Calculated properties

Al6As3NP2 [P31m] by GFN1-xTB (tight binding) -> bulk modulus 71 GPa
GeSiZr [F222] by DFT-PBE -> volume 17.6 Å³/atom
ordered Sn0.25Si0.25Ge0.5 [Cm], -2% (100) biaxial strain by DFT-PBE -> calculated band gap 0.00 eV
ordered Nb0.5Ta0.5N [P-3m1] by rev-vdW-DF2 -> lowest optical phonon at the zone centre (negative if imaginary) 172.4 cm⁻¹
huntite-type B4O12Sc3Y by MACE-MPA-0+D3(BJ) (machine-learned potential) -> elastic constant C44 37.36 GPa
Bi2Li3Zn2 [C2/m] by vdW-DF -> volume 22.1 Å³/atom
SiAl6 [C2/m] by revPBE+D3(BJ) (remark: doubtful: it includes the strain energy of another functional's geometry) -> formation energy 0.04 eV/atom
Co3FeNi [Cm], -2.25% (001) biaxial strain by DFT-PBEsol -> volume 10.3 Å³/atom
CsMgF3 [Pm-3m], -3% uniaxial strain along [111] by DFT-PBE -> volume 15.2 Å³/atom
θ-Al2Cu [I4/mcm], biaxially strained by +3% in the (001) plane, cell otherwise fixed by DFT-PBEsol (remark: doubtful: the k-mesh, or the interpolation on it, may be too coarse) -> density of states within about 0.2 eV of the Fermi level 0.335 states/eV per atom
FMnO3Te [P2_1/c] by PBE+U -> net magnetic moment 0.67 μB/atom
AsGaInSb [R3m] by DFT-PBE -> density of states within about 0.2 eV of the Fermi level 0.116 states/eV per atom
Cs3RbLi2In2Cl12 [R3m] by DFT (LDA) (remark: doubtful: it includes the strain energy of another functional's geometry) -> formation energy -1.86 eV/atom
C3Nb4Zr2 [C2/m] by PET-OMAD-S (machine-learned potential) (remark: without LO-TO splitting) -> highest zone-center phonon frequency 634 cm-1
calcite-type CO3Zn, -1.5% (10-10) biaxial strain by DFT-PBE -> hole mass (harmonic mean over directions) 1.668 m_e, energy relative to the unstrained cell 2.906 meV/atom, mean in-plane stress, positive in tension -2.990 GPa
SSeZr [P3m1] by PET-OMAD-S+D3(BJ) (machine-learned potential) -> formation energy -1.51 eV/atom
ReS4V, nanosheet, strained +2% along both in-plane axes by DFT-r2SCAN -> mean distance to the nearest neighbour 2.363 Å, height between the outermost atoms 2.994 Å, shortest distance from V to its first shell of neighbours 2.355 Å, longest distance from V to its first shell of neighbours 2.364 Å
RuCoNi3Al5 [Amm2] by DFT-PBEsol (remark: doubtful: it includes the strain energy of another functional's geometry) -> formation energy -0.65 eV/atom
1T-Li2MnO2, +1% strain applied along the [0001] axis by SevenNet-l3i5 (machine-learned potential) -> volume 9.7 Å³/atom; vs experiment: unstrained Li2MnO2 (P-3m1): volume = 9.38 Å³/atom (diffraction)
Si3Ge5 [P-43m], -1% biaxial strain in the (001) plane by GFN1-xTB (tight binding) -> volume 23.2 Å³/atom
AlGaInSb3 [P3m1], applied [1-100]–[0001] shear of +2.25% by MACE-MPA-0+D3(BJ) (machine-learned potential) -> energy relative to the unstrained cell 0.914 meV/atom, shear stress 0.427 GPa
LaZrNO2 [Pmma] by DFT-PBE -> mean electron effective mass 0.55 m_e
HfSSe [P3m1] by PBE+D3(BJ) -> volume 23.0 Å³/atom
zinc blende Sn0.5Ge0.5 by PET-MAD-S 1.6 (machine-learned potential) -> volume 29.1 Å³/atom
In8P7As [Cm], -1% biaxial strain in the (010) plane by DFT-r2SCAN -> mean electron effective mass 0.07 m_e
Co8MoNbTa2 [P3m1], uniaxial [0001] strain of +1.6%, laterally clamped by DFT-PBE -> mean distance to the nearest neighbour 2.493 Å, shortest distance from Ta to its first shell of neighbours 2.748 Å, longest distance from Ta to its first shell of neighbours 2.977 Å
BiCd2 [P6_3/mmc], pressure: 6 GPa by DFT-PBE -> volume 24.1 Å³/atom
Pb2ZrTiO6 [Pmm2] by DFT (LDA) -> calculated band gap 2.19 eV
WMoS2Se2, sheet by HSE06@PBE -> electron affinity 3.63 eV
VO2 [Pnma] by SCAN -> calculated band gap 0.00 eV; vs experiment: VO2 (phase not stated): band gap = 0.61 eV (semiconducting phase, from analysis of transport data, electrical measurements)
Cd2MgS4Zn [Pm], biaxially strained by +2.4% in the (001) plane, cell otherwise fixed by DFT-PBEsol -> mean distance to the nearest neighbour 2.445 Å, shortest distance from Cd to its first shell of neighbours 2.526 Å, longest distance from Cd to its first shell of neighbours 2.567 Å
α-FeLiO4P, -3% (001) biaxial strain by DFT-PBEsol (remark: not the ground state) -> longest distance from P to its first shell of neighbours 1.565 Å, strain normal to the (001) plane 2.143 %